Calculated properties

AgInS2 in P3m1 / PET-OMAD-S (machine-learned potential) / volume 24.2 Å³ per atom; vs measured: AgInS2 (R-3m): volume 19.76 Å³/atom (diffraction)
MnFeCo2Ni4 in Pmm2 / GGA-PBEsol / volume 10.7 Å³ per atom
Ge5S2Se4Te4 in P3m1 / rev-vdW-DF2 / volume 23.9 Å³ per atom
CdSnZn2O4 in P2/m / r2SCAN meta-GGA / volume 12.1 Å³ per atom
MoCrGaC in P-3m1 / r2SCAN+rVV10 / volume 11.9 Å³ per atom
CdMn2GeO6 in R3 / r2SCAN meta-GGA / volume 10.8 Å³ per atom
Sr2ScO3F in P4/nmm / SevenNet-0+D3(BJ) (machine-learned potential) / volume 15.2 Å³ per atom
TiNbCo2Cu in Ama2 / r2SCAN meta-GGA / volume 13.4 Å³ per atom